Computed values

According to r2SCAN+SOC, KLiY$_2$O$_4$ [Cmcm, No. 63] has a r2SCAN gap with the coupling of 4.16 eV.
According to r2SCAN+SOC, PbBiVO$_5$ [C2/m, No. 12] has a r2SCAN gap with the coupling of 2.66 eV.
According to r2SCAN+SOC, orthorhombic silicon diphosphide [Pbam, No. 55] has a r2SCAN gap with the coupling of 1.41 eV. As measured, it has an optical gap of 1.89 eV (300 K, optical absorption).
At the r2SCAN+SOC level, Cd$_2$Si$_2$AsP$_3$ [C2, No. 5] shows a r2SCAN gap with the coupling of 1.52 eV.
According to r2SCAN+SOC, Sr$_3$Ge$_2$O$_7$ [I4/mmm, No. 139] has a r2SCAN gap with the coupling of 2.32 eV.
According to r2SCAN+SOC, KZnSF [P6$_3$mc, No. 186] has a r2SCAN gap with the coupling of 3.15 eV.
At the r2SCAN+SOC level, Fr$_2$TlInBr$_6$ [Fm-3m, No. 225] shows a r2SCAN gap with the coupling of 1.88 eV.
At the r2SCAN+SOC level, Ac$_2$TcO$_5$ [I4/m, No. 87] shows a r2SCAN gap with the coupling of 0.94 eV.
According to r2SCAN+SOC, K$_2$PdBi$_2$ [Cmcm, No. 63] has a r2SCAN gap with the coupling of 0.42 eV.
According to r2SCAN+SOC, Ga2Sn2Se5 [Pna21] has a r2SCAN gap with the coupling of 1.50 eV.
According to r2SCAN+SOC, C$_6$H$_{15}$SSb [P31c, No. 159] has a r2SCAN gap with the coupling of 4.10 eV.
According to r2SCAN+SOC, K$_2$LiLuAs$_2$ [Ibam, No. 72] has a r2SCAN gap with the coupling of 1.67 eV.
According to r2SCAN+SOC, Bi$_4$SnS$_7$ [P-3m1, No. 164] has a r2SCAN gap with the coupling of 0.26 eV.
At the r2SCAN+SOC level, CdZnSn$_2$Sb$_4$ [I-4, No. 82] shows a r2SCAN gap with the coupling of 0.00 eV.
According to r2SCAN+SOC, C11H16O8 [P21] has a r2SCAN gap with the coupling of 2.95 eV.
At the r2SCAN+SOC level, Rb$_5$I$_4$Br [I4/mmm, No. 139] shows a r2SCAN gap with the coupling of 4.16 eV.
At the r2SCAN+SOC level, Tl2CeUO6 [Fm-3m] shows a r2SCAN gap with the coupling of 1.39 eV.
At the r2SCAN+SOC level, ZrAl$_2$B$_{28}$ [P1, No. 1] shows a r2SCAN gap with the coupling of 0.25 eV.
According to r2SCAN+SOC, Ca2Ni3O8 [C2/m] has a r2SCAN gap with the coupling of 1.03 eV.
At the r2SCAN+SOC level, CaGa$_2$Br$_4$ [C2/m, No. 12] shows a r2SCAN gap with the coupling of 2.43 eV.
At the r2SCAN+SOC level, rubidium lanthanum tantalate [P4/mmm, No. 123] shows a r2SCAN gap with the coupling of 2.84 eV. Measurements on it find an optical gap of 3.88 eV (roughly, at an unstated temperature, from a Tauc plot, on a powder).
According to r2SCAN+SOC, InTaCl6 [R-3m] has a r2SCAN gap with the coupling of 2.40 eV.
At the r2SCAN+SOC level, CaSnSe2 [R-3m] shows a r2SCAN gap with the coupling of 1.19 eV.
According to r2SCAN+SOC, ZnIn2SnAs4 [I-42m] has a r2SCAN gap with the coupling of 0.13 eV.
At the r2SCAN+SOC level, Na6Cl5F [C2/m] shows a r2SCAN gap with the coupling of 5.66 eV.
At the r2SCAN+SOC level, CsMg2In2Cl7 [R32] shows a r2SCAN gap with the coupling of 3.57 eV.
According to r2SCAN+SOC, Fr$_2$B$_{12}$H$_{12}$ [Fm-3, No. 202] has a r2SCAN gap with the coupling of 5.67 eV.
According to r2SCAN+SOC, Li$_2$WSiN$_4$ [I-4, No. 82] has a r2SCAN gap with the coupling of 2.89 eV.
According to r2SCAN+SOC, TlNO3-III [Pnma] has a r2SCAN gap with the coupling of 3.25 eV.
At the r2SCAN+SOC level, KTaI$_3$Cl$_3$ [R3m, No. 160] shows a r2SCAN gap with the coupling of 1.06 eV.
According to r2SCAN+SOC, CoAl$_3$O$_6$ [R3, No. 146] has a r2SCAN gap with the coupling of 2.42 eV.
At the r2SCAN+SOC level, CsCaYBr$_6$ [P-31c, No. 163] shows a r2SCAN gap with the coupling of 5.00 eV.